Simulation summary

With DFT-PBE, we obtain for Pt3PdGe2Si2 in Pm, monoclinic a lattice parameter a of 5.798 Å, a cell length b of 3.628 Å, a length of lattice vector c of 6.114 Å, a theoretical density of 11.53 g/cm^3, a mean nearest-neighbour distance of 2.478 Å and a cell angle beta (conventional cell) of 90.08 deg. Calculations on AlMn2Sb in P21, monoclinic (-1.6% biaxial strain in the (100) plane) with DFT-PBE yield a lattice parameter a of 5.004 Å, a cell length b of 4.912 Å, a length of lattice vector c of 4.864 Å, a theoretical density of 7.183 g/cm^3, a mean nearest-neighbour distance of 2.523 Å and a minimum first-shell distance around Mn of 2.506 Å. Calculations on ditungsten nitride in P-31m, trigonal with DFT-PBE yield a lattice parameter a of 5.181 Å, a length of lattice vector c of 4.831 Å, a theoretical density of 16.93 g/cm^3, a mean nearest-neighbour distance of 2.083 Å, a minimum first-shell distance around W of 2.070 Å and a largest W–ligand distance in the first coordination shell of 2.127 Å. When W2N (cubic, Fm-3m) is measured, the density is 17.7 g/cm³. Calculations on YBa2NbO6 in P4/mmm with DFT-PBEsol yield a lattice parameter a of 4.222 Å, a length of lattice vector c of 8.412 Å, a theoretical density of 6.117 g/cm^3 and a mean nearest-neighbour distance of 2.207 Å. When YBa2NbO6 (Fm-3m) is measured, the density is 6.11 g/cm³. With DFT-PBE, we obtain for In2GeSnO7 in Cm (remark: doubtful) a lattice parameter a of 6.709 Å. Calculations on IrLaGe in I41md, tetragonal with DFT (r2SCAN) yield a lattice parameter a of 4.381 Å, a length of lattice vector c of 14.21 Å, a theoretical density of 9.838 g/cm^3, a mean nearest-neighbour distance of 2.668 Å, a minimum first-shell distance around Ir of 2.447 Å and a largest Ir–ligand distance in the first coordination shell of 2.459 Å. Calculations on Zn3Mn in P4/mmm, tetragonal with DFT-PBEsol yield a lattice parameter a of 3.798 Å, a length of lattice vector c of 3.602 Å, a theoretical density of 8.025 g/cm^3, a mean nearest-neighbour distance of 2.617 Å, a minimum first-shell distance around Mn of 2.617 Å and a largest Mn–ligand distance in the first coordination shell of 2.685 Å. Calculations on Sn5SiGe6 in P3m1 with DFT-PBEsol yield a lattice parameter a of 4.224 Å, a length of lattice vector c of 21.17 Å, a theoretical density of 5.368 g/cm^3, a mean nearest-neighbour distance of 2.551 Å, a minimum first-shell distance around Si of 2.531 Å and a largest Si–ligand distance in the first coordination shell of 2.588 Å. Calculations on TaWAs2 in Pmm2 (-1% uniaxial strain along [001]) with DFT-PBEsol yield a lattice parameter a of 3.355 Å, a cell length b of 3.409 Å, a length of lattice vector c of 5.741 Å, a theoretical density of 13.02 g/cm^3, a mean nearest-neighbour distance of 2.566 Å and a minimum first-shell distance around Ta of 2.580 Å. With DFT (r2SCAN), we obtain for Cs3ZnBr5 in I4/mcm (-4.5% biaxial strain in the (001) plane) a lattice parameter a of 9.237 Å, a length of lattice vector c of 15.94 Å, a theoretical density of 4.217 g/cm^3, a mean nearest-neighbour distance of 2.927 Å, a minimum first-shell distance around Br of 2.411 Å and a largest Br–ligand distance in the first coordination shell of 3.986 Å. Measurements on unstrained Cs3ZnBr5 (I4/mcm) find a = 9.633, c = 15.141 Å (X-ray diffraction). With PBE+D3(BJ), we obtain for SiCO4 in Cmmm, orthorhombic (at 3 GPa) a lattice parameter a of 5.958 Å, a cell length b of 6.182 Å, a length of lattice vector c of 2.420 Å, a theoretical density of 3.879 g/cm^3, a mean nearest-neighbour distance of 1.626 Å and a minimum first-shell distance around Si of 1.671 Å. With DFT-PBEsol, we obtain for InAlAsBi in Pmm2, orthorhombic (-1% biaxial strain in the (100) plane) a lattice parameter a of 4.374 Å, a cell length b of 4.369 Å, a length of lattice vector c of 6.160 Å, a theoretical density of 6.006 g/cm^3, a mean nearest-neighbour distance of 2.601 Å and a minimum first-shell distance around As of 2.527 Å. With PBE+D3(BJ), we obtain for bismuth monotelluride in P-3m1, trigonal (+1.6% biaxial strain in the (0001) plane) a lattice parameter a of 4.497 Å, a length of lattice vector c of 23.40 Å, a theoretical density of 8.182 g/cm^3, a mean nearest-neighbour distance of 3.116 Å, a minimum first-shell distance around Te of 3.088 Å and a largest Te–ligand distance in the first coordination shell of 3.264 Å. In experiments on unstrained BiTe (P-3m1), a = 6.47 Å (298 K). In experiments on unstrained BiTe (tsumoite, P-3m1), the density is 8.23 g/cm³ (calculated from X-ray cell). Calculations on TaAl in P4/mmm (-1% uniaxial strain along [001]) with DFT-PBEsol yield a lattice parameter a of 2.811 Å, a length of lattice vector c of 4.129 Å, a theoretical density of 10.58 g/cm^3, a mean nearest-neighbour distance of 2.811 Å, a minimum first-shell distance around Ta of 2.811 Å and a largest Ta–ligand distance in the first coordination shell of 2.866 Å. Calculations on PtPd3Se4S4 in P-1, triclinic (+3% biaxial strain in the (001) plane) with DFT-PBEsol yield a lattice parameter a of 5.725 Å, a cell length b of 5.855 Å, a length of lattice vector c of 7.032 Å, a theoretical density of 6.758 g/cm^3, a mean nearest-neighbour distance of 2.306 Å and a minimum first-shell distance around S of 2.097 Å. With DFT (r2SCAN), we obtain for a 2D slab of Zr2Hf3S10 (+1.5% uniaxial strain along a shortest lattice vector) a lattice parameter a of 3.715 Å, a cell length b of 31.60 Å, a mean nearest-neighbour distance of 2.546 Å, a thickness between the outermost atoms of 2.872 Å, a minimum first-shell distance around Hf of 2.535 Å and a largest Hf–ligand distance in the first coordination shell of 2.555 Å. Calculations on LaBiAl2O6 in I-42m (at 1.5 GPa) with DFT (r2SCAN) yield a lattice parameter a of 5.314 Å, a length of lattice vector c of 7.603 Å, a theoretical density of 7.700 g/cm^3, a mean nearest-neighbour distance of 2.017 Å and a mean distance between the bismuth site and the 4 closest atoms of 2.456 Å. Calculations on Al3GaO6 in R-3, rhombohedral (-1% biaxial strain in the (0001) plane) with DFT-PBE yield a lattice parameter a of 4.879 Å, a length of lattice vector c of 13.74 Å, a theoretical density of 4.337 g/cm^3, a mean nearest-neighbour distance of 1.868 Å, a minimum first-shell distance around Al of 1.843 Å and a largest Al–ligand distance in the first coordination shell of 2.019 Å. With DFT-PBE, we obtain for Ti2NbTaSi4 in Pmmm (+1.6% biaxial strain in the (010) plane) a lattice parameter a of 3.634 Å, a cell length b of 4.485 Å, a length of lattice vector c of 7.659 Å, a theoretical density of 6.411 g/cm^3, a mean nearest-neighbour distance of 2.623 Å and a minimum first-shell distance around Si of 2.606 Å. With DFT-PBEsol, we obtain for MnCaSSe in Cm, monoclinic (+1.6% uniaxial strain along [100]) a lattice parameter a of 6.876 Å, a cell length b of 3.862 Å, a length of lattice vector c of 6.653 Å, a theoretical density of 4.133 g/cm^3, a mean nearest-neighbour distance of 2.657 Å and a minimum first-shell distance around Se of 2.670 Å. Calculations on AlGaIn2O6 in Cm, monoclinic with DFT-PBEsol yield a lattice parameter a of 12.08 Å, a cell length b of 3.169 Å, a length of lattice vector c of 5.977 Å, a theoretical density of 6.175 g/cm^3, a mean nearest-neighbour distance of 1.927 Å and a cell angle beta (conventional cell) of 96.86 deg. With DFT-PBEsol, we obtain for ZnBa2N2 in I4/mmm, tetragonal a lattice parameter a of 4.123 Å, a length of lattice vector c of 12.81 Å, a theoretical density of 5.610 g/cm^3, a mean nearest-neighbour distance of 2.130 Å and a largest Ba–ligand distance in the first coordination shell of 2.921 Å. Measurements on ZnBa2N2 (I4/mmm) find a = 4.152, c = 13.055 Å (diffraction). With DFT-PBEsol, we obtain for PtSnS2Te2 in P2/m, monoclinic (+1.5% biaxial strain in the (001) plane) (remark: doubtful) a lattice parameter a of 5.699 Å. With DFT (LDA), we obtain for TiSi4C5 in R3m, rhombohedral (at 2 GPa) a lattice parameter a of 3.088 Å, a length of lattice vector c of 38.36 Å, a theoretical density of 3.464 g/cm^3, a mean nearest-neighbour distance of 1.884 Å, a minimum first-shell distance around Ti of 1.958 Å and a largest Ti–ligand distance in the first coordination shell of 2.043 Å. Calculations on Na5Cl4Br in R-3m (+2.4% biaxial strain in the (0001) plane) with DFT-PBEsol yield a lattice parameter a of 4.098 Å, a length of lattice vector c of 47.97 Å, a theoretical density of 2.404 g/cm^3, a mean nearest-neighbour distance of 2.846 Å, a minimum first-shell distance around Na of 2.835 Å and a largest Na–ligand distance in the first coordination shell of 2.936 Å. With DFT-PBEsol, we obtain for Si3GeSn2 in Imm2 a lattice parameter a of 4.120 Å, a cell length b of 4.134 Å, a length of lattice vector c of 17.53 Å, a theoretical density of 4.386 g/cm^3, a mean nearest-neighbour distance of 2.497 Å and a minimum first-shell distance around Ge of 2.447 Å. With DFT (r2SCAN), we obtain for zinc sulfide in P3m1, trigonal (-3.6% biaxial strain in the (0001) plane) a lattice parameter a of 3.672 Å, a length of lattice vector c of 25.48 Å, a theoretical density of 4.351 g/cm^3, a mean nearest-neighbour distance of 2.291 Å, a minimum first-shell distance around S of 2.291 Å and a largest S–ligand distance in the first coordination shell of 2.318 Å. Experiment gives unstrained ZnS (phase not stated) a density of 4.1 g/cm³ (Ag-activated, small amount). With DFT-PBE, we obtain for Sn4CuAu3 in P2/m, monoclinic a lattice parameter a of 5.510 Å, a cell length b of 4.361 Å, a length of lattice vector c of 7.570 Å, a theoretical density of 10.31 g/cm^3, a mean nearest-neighbour distance of 2.775 Å and a cell angle beta (conventional cell) of 90.36 deg. With DFT-PBEsol, we obtain for AlGa2ScIn2N6 in Cm, monoclinic (+1% uniaxial strain along [001]) a lattice parameter a of 12.16 Å, a cell length b of 3.325 Å, a length of lattice vector c of 7.980 Å, a theoretical density of 5.589 g/cm^3, a mean nearest-neighbour distance of 1.977 Å and a minimum first-shell distance around N of 1.888 Å. With DFT (r2SCAN), we obtain for Ta2Cl in C2/m, monoclinic a lattice parameter a of 4.977 Å, a cell length b of 3.369 Å, a length of lattice vector c of 6.433 Å, a theoretical density of 12.27 g/cm^3, a mean nearest-neighbour distance of 2.609 Å and a cell angle beta (conventional cell) of 94.31 deg. Calculations on Ti3Ba4O10 in Cmce, orthorhombic (+2.4% uniaxial strain along [010]) with DFT-PBEsol yield a lattice parameter a of 5.630 Å, a cell length b of 5.771 Å, a length of lattice vector c of 28.84 Å, a theoretical density of 6.046 g/cm^3, a mean nearest-neighbour distance of 2.123 Å and a minimum first-shell distance around Ba of 2.705 Å. Calculations on tungsten trisulfide in P6/mmm, hexagonal with DFT-PBEsol yield a lattice parameter a of 9.028 Å, a length of lattice vector c of 4.636 Å, a theoretical density of 4.263 g/cm^3, a mean nearest-neighbour distance of 2.323 Å and a shortest W–X distance (X any atom) of 2.318 Å.